Compound, Symmetry, Functional, Calculated band gap [eV], experimental value
LaMg2VN4, Pmn21, HSE06, 3.50, -
K4TcO5, I4, HSE06, 2.29, -
CdHfTeO6, P-31c, HSE06, 3.94, -
KNbS4, C2/c, HSE06, 1.49, -
Cu2Ti5S10, P-1, r2SCAN, 0.00, -
AgSbF6, Ia-3, HSE06, 3.73, -
Rb4VSe4, P42/nmc, HSE06, 1.88, -
Zn2Si2SbAs3, C2, HSE06, 1.38, -
Ca7SeCl12, R-3, HSE06, 5.77, -
ScInO, R-3m, r2SCAN, 0.00, -
Cs2SnIBr5, I4mm, HSE06, 1.79, "Cs2SnIBr5 (alloy, Fm-3m): optical gap = 2.36 eV (film, UV-vis-NIR absorption edge)"
ZrAs2O7, C2/c, HSE06, 6.01, -
Cs3Y3USe8, R-3m, HSE06, 2.38, -
HfMoCr4, F-43m, r2SCAN, 0.00, -
Ba4Ru3TaO12, R-3m, HSE06, 1.60, -
Cs3HICl, P2_1/m, r2SCAN+rVV10, 3.23, -
Cs3RbAg2As2, Pm, HSE06, 1.61, -
Pa2I8Cl, C2/m, HSE06, 0.77, -
CuAu3Te2, R-3m, r2SCAN+rVV10, 1.01, -
Fr2ZnFe(CN)6, Fm-3m, HSE06, 5.72, -
BaNb2F12, P1, HSE06, 6.93, -
Ca2HgBr6, C2/m, HSE06, 3.04, -
Ag2Nb2(P2O7)3, P63/m, HSE06, 2.60, -
PbBi2Ta2O9, Cmcm, HSE06, 3.15, -
Rb3Nb2Br9, P6_3/mmc, r2SCAN+rVV10, 0.70, -
Sr3Mg2P4, C2/m, HSE06, 0.46, -
TlMn3(BO3)4, C2, HSE06, 1.95, -
C6H8B2O4, P-1, HSE06, 4.00, -
GaP3O9, Cc, HSE06, 7.26, -
Nb2NiSe4, C2/m, r2SCAN, 0.00, -
palmierite (K2Pb(SO4)2), -, HSE06, 6.06, -
TlBeCl3, C2/m, HSE06, 4.93, -